* NaHoCl4 (space group P2/c): HSE06 (remark: 4f levels left out) theoretical smallest direct gap 6.29 eV
* monoclinic AlGaTe3 (space group Cc): HSE06 theoretical smallest direct gap 1.84 eV, theoretical band gap including spin-orbit coupling 1.22 eV
* SrCaGe (space group Pnma): HSE06 theoretical smallest direct gap 0.88 eV
* ReO3-type aluminium trifluoride: HSE06 theoretical smallest direct gap 10.95 eV [experimental value: AlF3 (R-3c): band gap = 11.0 eV (approximate value)]
* triclinic Cu2MgO8P2 (space group P1): r²SCAN+U theoretical smallest direct gap 2.17 eV
* MgSiO3 (space group Pbcn): HSE06 theoretical smallest direct gap 6.63 eV [experimental value: MgSiO3 (enstatite, Pbca): band gap = 8.8 eV (300 K, normal-incidence specular reflectance)]
* cubic F6MnPb (space group Fm-3m): HSE06 theoretical smallest direct gap 3.95 eV
* orthorhombic As2BaCaMg (space group Cmc21): HSE06 theoretical smallest direct gap 1.47 eV
* alpha-trizinc divanadate: HSE06 theoretical smallest direct gap 4.41 eV [experimental value: band gap = 2.96 eV (powder, UV-vis absorption edge with integrating sphere)]
* orthorhombic Ba3S5Si (space group Pnma): HSE06 theoretical smallest direct gap 3.82 eV
* hexagonal BCNa (space group P63/mmc): HSE06 theoretical smallest direct gap 1.97 eV
* orthorhombic CoK2Pt2S4 (space group Fmmm): HSE06 theoretical smallest direct gap 2.16 eV, density 5.08 g/cm³, energy relative to the most stable decomposition products 60 meV per atom